Calculated properties

Calculations on rhombohedral NaBiS2 (sodium bismuth sulfide) (space group R-3m) with DD-r2SCANH+SOC yield a calculated smallest direct gap of 1.863 eV. As measured, NaBiS2 (alloy, Fm-3m) has a band gap of 1.4 eV (nanostructure, optical absorption).
With MS2, we obtain for orthorhombic Al1 Ba1 Ga1 Se4 (space group Ama2) a calculated smallest direct gap of 2.911 eV.
Calculations on rhombohedral LiH (lithium hydride) (space group R3m) with HSE06 yield a calculated smallest direct gap of 4.321 eV.
With LDA, we obtain for monoclinic Ge2 Pb1 Te3 (space group Cm) (remark: doubtful: the k-points may have missed a band edge, or a crossing of bands) a calculated smallest direct gap of 0.541 eV.
With N12-SX, we obtain for rhombohedral Cd1 N2 Zr1 (space group R-3m) a calculated smallest direct gap of 3.362 eV.
Calculations on tetragonal K2 Sn1 Sr1 Te4 (space group I-42m) (uniaxial [100] strain of +1.5%) with HISS+SOC yield a calculated smallest direct gap of 1.920 eV.
Calculations on Al2PTaO8 (space group Cmmm) with HSE06 yield a calculated smallest direct gap of 3.131 eV.
Calculations on gamma-tungsten trioxide (uniaxial [010] strain of +3%) with HSE06 (remark: doubtful: the cells may differ in a second way, such as a distortion that only some of them made, so their differences needn't come from the stated change) yield a calculated smallest direct gap of 2.814 eV, a strain energy of -1.189 meV per atom and a uniaxial normal stress (compression negative) of 1.380 GPa. As measured, unstrained WO3 (P21/c) has a smallest direct gap of 3.5 eV (direct optical gap, photoelectrochemical).